[SCAN] GaO in F4̄3m: formation enthalpy = -1.05 eV/atom
[LDA] Al2S2Se in I41md: static dielectric constant κ = 7.5
[r²SCAN] HgNa₂SiS₄ in I4̄2m, -3% axial strain in the [110] direction: E_strained − E_unstrained = 4.415 meV/atom, uniaxial tensile stress (negative in compression) = -1.958 GPa
[PBEsol] HfNb₅ in C2/m (remark: without LO-TO splitting): highest Γ-point phonon frequency = 198 cm⁻¹
[HSE06+BSE] Li2Ga2Se3Te in C2: 589 nm refractive index with excitonic contributions included = 2.875
[DD-RSH-CAM] Ag2CuPS4 in I-4: theoretical energy band gap = 2.75 eV
[evGW0@r2SCAN] AuCaSrAs in F4̄3m: theoretical energy band gap = 0.82 eV
[r²SCAN] ZnBeTe₂ in R3m, under biaxial strain of +3% in the (0001) plane: lattice parameter a = 4.291 Å, c = 20.16 Å, calculated density = 5.107 g/cc, mean NN distance = 2.526 Å, shortest bond length from Te to its first coordination sphere = 2.441 Å, longest Te–neighbour distance in the first coordination sphere = 2.641 Å
[r²SCAN] rhombohedral perovskite NbKO₃, under biaxial strain of +0.8% in the (112̄0) plane: atomic volume = 13.2 Å^3/atom; vs experiment: unstrained NbKO3 (P4mm): volume = 12.98 Å³/atom (diffraction)
[r²SCAN] AlInSc₂N₄ in R3m: theoretical energy band gap = 1.37 eV
[PBEsol] Bi₃Hf₂Cu in P4̄m2: atomic volume = 22.9 Å^3/atom
[r2SCAN+SOC] Nb2CN in Imm2: electronic density of states near the Fermi level (within about 0.4 eV) = 0.485 states/eV per atom, mixing enthalpy with respect to P6̄m2 NbN and P6̄m2 NbC = -31.41 meV/atom
[PBEsol] CuYS₂ in P2/m (remark: doubtful): average ε∞ = 8.952, average κL at 300 K = 3.796 W/(m·K), orientation-averaged phonon thermal conductivity at 300 K for isotopically pure material = 3.810 W/(m·K), isotropically averaged refractive index n(λ → ∞) = 2.992
[r²SCAN] Ag₂Se in P2₁2₁2₁: calculated density = 8.109 g/cc, mean NN distance = 2.658 Å, lattice parameter a = 4.438 Å, unit cell dimension b = 7.065 Å, c = 7.698 Å, average nearest-neighbor distance around Se (CN = 6) = 2.736 Å; vs experiment: density = 8.2 g/cm³ (orthorhombic), a = 4.336, b = 7.07, c = 7.774 Å (290 K, diffraction, on the paper's own axes)
[LDA] Nb2Pb in I4/mmm: atomic volume = 19.0 Å^3/atom
[PBEsol] BaLaCu2Sb2 in P-3m1: formation enthalpy = -0.76 eV/atom